First-principles data

Crystal  Space group  System  Theory  Remark  Result  experiment
rhombohedral B₁₃C₂  -  ε_biax = -0.75% in the (101̄0) plane  DFT (r2SCAN)  -  volume 7.3 Å³/atom  -
tetragonal HfTaB₂  P4/mmm, no. 123  -  MACE-MPA-0 (machine-learned potential)  -  shear modulus (Hill average) 139.0 GPa; Young's modulus (Hill average) 345.1 GPa; elastic constant C11 392.8 GPa; elastic constant C12 210.5 GPa; elastic constant C13 62.51 GPa; elastic constant C33 543.3 GPa  -
tetragonal PbSrZrSnO₆  P4/mmm, no. 123  P = 2.5 GPa  HSE06@PBE  -  calculated band gap 3.83 eV  -
orthorhombic LiBiTi₂O₆  Pmm2, no. 25  uniaxial [100] strain of +2.4%  HSE03  -  calculated band gap 3.94 eV  -
CdTe  -  ε_biax = +1% in the (111) plane  DFT (r2SCAN)  without LO-TO splitting  highest zone-center phonon frequency 135 cm-1  unstrained CdTe (F-43m): highest zone-centre phonon 141 cm⁻¹ (Raman scattering)
tetragonal YTaO₄  P4̄m2, no. 115  -  DFT (PBEsol)  doubtful  mean electron effective mass 0.64 m_e  -
Zn2PCl  P3m1  -2.4% biaxial strain in the (0001) plane  PBE+D3(BJ)  -  strain normal to the (0001) plane 1.257 %  -
orthorhombic FeCo₃  Pmm2, no. 25  ε_biax = -1% in the (010) plane  DFT (PBE)  -  density of states within about 0.2 eV of the Fermi level 1.088 states/eV per atom; mean Fermi velocity 2.252 10⁵ m/s; spin polarisation near the Fermi level -71.56 %; largest spin moment on one atom 2.518 μB; energy relative to the unstrained cell 2.990 meV/atom; mean in-plane stress, positive in tension -4.525 GPa  -
tetragonal HfSi₂  I4/mmm, no. 139  -  DFT (PBE)  -  volume 16.1 Å³/atom  HfSi2 (Cmcm): volume 16.23 Å³/atom (diffraction)
GaBAs2  P-4m2  -  PET-OMAD-S (machine-learned potential)  -  volume 17.8 Å³/atom  -
rhombohedral InGaPAs  R3m, no. 160  -  rSCAN  -  calculated band gap 0.30 eV  -
orthorhombic Sn₂SiGeO₈  Pmmm, no. 47  -  r2SCAN+D3(BJ)  -  hole mass (harmonic mean over directions) 1.735 m_e  -